First-principles data

PBEsol predicts that platinum digermanide (space group No. 58) (-2% biaxial strain in the (001) plane) has a volume of 17.3 Å³/atom. Experimentally, unstrained PtGe2 (Pnnm) has a volume of 17.39 Å³/atom (diffraction). PBE gives hexagonal gadolinium sesquioxide (+0.8% uniaxial strain along [0001]) a volume of 14.5 Å³/atom. As measured, unstrained Gd2O3 (Ia-3) has a volume of 15.80 Å³/atom (293 K, diffraction). PBEsol gives In1 N6 Sc4 Y1 (space group No. 38) a volume of 13.9 Å³/atom. r2SCAN gives titanium aluminium carbide 312 MAX phase (-2% biaxial strain in the (0001) plane) a volume of 12.3 Å³/atom.